Computed values

With PBE, we obtain for Ge2HfTiO6 in I4mm (at 6 GPa) a directionally averaged hole effective mass (harmonic mean) of 0.621 m_0.
With WC, we obtain for CsPbClI2 in No. 47 (pressurized to 2 GPa) a directionally averaged hole effective mass (harmonic mean) of 0.359 m_0.
Calculations on CuBiBr2I2 in No. 10 (pressurized to 6 GPa) with vdW-DF-C09 (remark: doubtful) yield a directionally averaged hole effective mass (harmonic mean) of 0.685 m_0.
Calculations on orthorhombic GeS in Pnma with rVV10 (remark: doubtful) yield a directionally averaged hole effective mass (harmonic mean) of 0.511 m_0. Measurements on it find a hole mass of 1.59 m_e (orthorhombic layered, along b, 77 K, ARPES).
Calculations on LiBiTi2O6 in No. 146 ((0001) biaxial strain, ε_∥ = +3%, ε_⊥ = 0) with PBEsol (remark: doubtful) yield a directionally averaged hole effective mass (harmonic mean) of 2.520 m_0.
With RPBE, we obtain for CaPbZr2O6 in No. 38 (pressurized to 4 GPa) a directionally averaged hole effective mass (harmonic mean) of 0.599 m_0.
Calculations on B1 PbS (under uniaxial strain of +0.8% in the [001] direction) with r2SCAN yield a directionally averaged hole effective mass (harmonic mean) of 0.146 m_0, a strain energy per atom of 0.617 meV per atom and a uniaxial stress σ (positive in tension) of 1.033 GPa. As measured, unstrained PbS (Fm-3m) has a hole mass of 0.1 m_e (approximate).
Calculations on LiHTa2O6 in R3 with r2SCAN yield a directionally averaged hole effective mass (harmonic mean) of 1.903 m_0.